LAK run on zinc selenide ZnSe in P6_3/mmc, No. 194 finished: mean atomic volume = 19.8 Å³/atom; vs measured: ZnSe (F-43m): volume = 22.55 Å³/atom (diffraction)
DFT-PBE run on chalcopyrite AgAlTe2 finished: mean atomic volume = 31.3 Å³/atom; vs measured: volume = 29.31 Å³/atom (diffraction)
PET-OMat-S+D3(BJ) (machine-learned potential) run on silver mercury iodide Ag2HgI4 in P-42m, No. 111 finished: mean atomic volume = 36.4 Å³/atom; vs measured: volume = 36.41 Å³/atom (diffraction)
optB86b-vdW run on CrB-type CaSi in Cmcm, No. 63, -0.8% biaxial strain in the (001) plane finished: mean atomic volume = 23.0 Å³/atom; vs measured: unstrained CaSi (Cmcm): volume = 24.22 Å³/atom (diffraction)
TPSS run on half-Heusler MgAuSn in F-43m finished: mean atomic volume = 22.6 Å³/atom; vs measured: volume = 21.95 Å³/atom (diffraction)
DFT-PBEsol run on zinc-blende BAs, at 5 GPa finished: mean atomic volume = 13.2 Å³/atom; vs measured: BAs (F-43m) at ambient pressure: volume = 13.63 Å³/atom (diffraction)
DFT-PBEsol run on A15 V3Ir finished: mean atomic volume = 13.2 Å³/atom; vs measured: volume = 13.70 Å³/atom (diffraction)
DFT (r2SCAN) run on RhPtIr2 intermetallic in P4/mmm, No. 123 finished: mean atomic volume = 14.7 Å³/atom
rigid-ion Morse (force field) run on copper oxide Cu2O in Pn-3m, No. 224 finished: mean atomic volume = 13.0 Å³/atom; vs measured: volume = 12.96 Å³/atom (diffraction)
DFT (r2SCAN) run on B3 N4 Sc1 in P-43m, No. 215 finished: mean atomic volume = 7.8 Å³/atom
RPBE run on B2 NiAl in Pm-3m finished: mean atomic volume = 12.4 Å³/atom; vs measured: volume = 11.96 Å³/atom (diffraction)
DFT-PBEsol run on scandium carbide Sc4C3 in R-3m, No. 166 finished: mean atomic volume = 15.7 Å³/atom
DFT-PBE run on zinc-blende ZnS in F-43m, No. 216, +2.4% biaxial strain in the (001) plane finished: mean atomic volume = 20.5 Å³/atom; vs measured: unstrained ZnS (F-43m): volume = 20.51 Å³/atom (diffraction)
DFT-PBE run on potassium lithium iodide KLi3I4 in Pm-3m, No. 221 finished: mean atomic volume = 33.3 Å³/atom
MACE-MPA-0+D3(BJ) (machine-learned potential) run on tin chloride SnCl4 in I4/mmm, No. 139 finished: mean atomic volume = 26.7 Å³/atom
PBE+D3(BJ) run on orthorhombic SiS2 in Ibam, -2.4% biaxial strain in the (100) plane finished: mean atomic volume = 22.8 Å³/atom; vs measured: unstrained SiS2 (Ibam): volume = 24.65 Å³/atom (diffraction)
PET-OMAD-S (machine-learned potential) run on ScAlRh2 intermetallic in P4/mmm, No. 123 finished: mean atomic volume = 14.5 Å³/atom
PET-MAD-S 1.6 (machine-learned potential) run on lanthanum rhodium boride LaRh3B2 in P6/mmm, No. 191 finished: mean atomic volume = 13.6 Å³/atom; vs measured: volume = 13.63 Å³/atom (diffraction)
DFT-PBE run on lanthanum boride LaB6 in Pm-3m, No. 221 finished: mean atomic volume = 10.2 Å³/atom; vs measured: volume = 10.26 Å³/atom (diffraction)
DFT (r2SCAN) run on C1 Hf1 N1 Ta1 in P4/mmm, No. 123 finished: mean atomic volume = 11.4 Å³/atom
DFT-PBEsol run on beta-PbO2 in P4_2/mnm, No. 136 finished: mean atomic volume = 14.2 Å³/atom; vs measured: volume = 13.88 Å³/atom (diffraction)
MACE-MPA-0 (machine-learned potential) run on L12 Ag3In, -1.5% biaxial strain in the (001) plane finished: mean atomic volume = 18.8 Å³/atom; vs measured: unstrained Ag3In (Pm-3m): volume = 17.79 Å³/atom (diffraction)
DFT (LDA) run on body-centered cubic Na finished: mean atomic volume = 33.4 Å³/atom; vs measured: volume = 39.49 Å³/atom (293 K, diffraction)
DFT-PBEsol run on As1 Ga2 N1 in P-4m2, No. 115 finished: mean atomic volume = 16.4 Å³/atom
Stillinger-Weber (force field) run on ZnTe in F-43m, +0.5% biaxial strain in the (001) plane finished: mean atomic volume = 28.5 Å³/atom; vs measured: unstrained ZnTe (F-43m): volume = 28.08 Å³/atom (diffraction)
PET-MAD-S 1.6 (machine-learned potential) run on C2 Si1 W1 in P3m1, No. 156 finished: mean atomic volume = 11.4 Å³/atom
DFT-PBE run on gallium aluminum phosphide GaAlP2 in P3m1, No. 156 finished: mean atomic volume = 20.9 Å³/atom
DFT (r2SCAN) run on Cr3Si-type Nb3Os finished: mean atomic volume = 17.0 Å³/atom; vs measured: volume = 16.93 Å³/atom (diffraction)
DFT (r2SCAN) run on AuCu3-type LaPd3, -3.6% biaxial strain in the (001) plane finished: mean atomic volume = 17.9 Å³/atom; vs measured: unstrained LaPd3 (Pm-3m): volume = 18.98 Å³/atom (diffraction)
DFT-PBE run on TiNb2N3 in P-6m2 finished: mean atomic volume = 10.6 Å³/atom
PET-OMAD-S (machine-learned potential) run on VWC in Pmn21 finished: mean atomic volume = 11.5 Å³/atom
r2SCAN+SOC run on gallium antimonide GaSb finished: mean atomic volume = 28.9 Å³/atom